DFT results

Task: estimate the PBE result for PdNi₃ (space group No. 65).
Answer: longest distance from Ni to its first shell of neighbours 2.620 Å

Task: estimate the PBE+D3(BJ) result for WMoSe₂Te₂ (space group No. 156).
Answer: volume 21.9 Å³/atom

Q: What does PBEsol give for CaPbHfTiO₆ (space group No. 6) (at 6 GPa) (remark: doubtful: the cells may differ in a second way, such as a distortion that only some of them made, so their differences needn't come from the stated change)?
A: The mean electron mass is 0.81 m_e.

Q: What does PBEsol give for IrPtCo2Cu2 (space group P3m1) (+0.5% uniaxial strain along [0001])?
A: The lattice constant a is 2.622 Å, the lattice constant c is 25.14 Å, the density is 14.03 g/cm³, the mean distance to the nearest neighbour is 2.528 Å, the shortest distance from Pt to its first shell of neighbours is 2.613 Å and the longest distance from Pt to its first shell of neighbours is 2.685 Å.

Q: What does PBEsol give for SnSiC₂ (space group No. 160)?
A: The volume is 13.1 Å³/atom.

Q: What does r2SCAN give for KLiTaNbO₆ (space group No. 146)?
A: The theoretical smallest direct gap is 3.297 eV.

Q: What does PBEsol give for half-Heusler YPtSb?
A: The theoretical band gap is 0.34 eV.
Experimentally, it has a band gap of 0.16 eV (high-temperature resistivity).

Task: estimate the PBEsol result for Li₂IrIn (space group No. 216) (remark: without LO-TO splitting).
Answer: top optical phonon 395 cm-1

Task: estimate the PET-OMat-S (machine-learned potential) result for PdNiGeSi (space group P4mm) (+0.8% biaxial strain in the (100) plane).
Answer: energy relative to the unstrained cell 0.669 meV/atom and mean in-plane stress, positive in tension 0.872 GPa

Task: estimate the PBE+D3(BJ) result for Ga₂NP (space group No. 38).
Answer: density of states within about 0.4 eV of the Fermi level 0.054 states/eV per atom

Task: estimate the PET-OMat-S (machine-learned potential) result for Co₂PtPd (space group No. 47) (-0.75% biaxial strain in the (001) plane).
Answer: mean in-plane stress, positive in tension -2.506 GPa

Task: estimate the PET-OMAD-S+D3(BJ) (machine-learned potential) result for Mg₂AsCl (space group No. 160) (+1.5% uniaxial strain along [0001]) (remark: doubtful: it relaxed to a cell whose proportions differ from the given one's by over 8%).
Answer: volume 24.5 Å³/atom

Task: estimate the PBEsol result for CePd₂Si₂ (space group No. 139) (-2.4% biaxial strain in the (001) plane).
Answer: strain normal to the (001) plane 2.552 %

Task: estimate the PBE result for ZrNiCu (space group No. 189).
Answer: energy of formation -0.33 eV/atom

Task: estimate the PBEsol result for TaNb₇C₈ (space group No. 10) (+2% biaxial strain in the (001) plane, other dimensions held).
Answer: density of states within about 0.4 eV of the Fermi level 0.372 states/eV per atom, energy relative to the unstrained cell 19.79 meV/atom and mean in-plane stress, positive in tension 14.01 GPa

Q: What does PBE+rVV10L give for CuInSn₂P₄ (space group No. 82) (remark: doubtful: it includes the strain energy of another functional's geometry)?
A: The energy of formation is -0.11 eV/atom.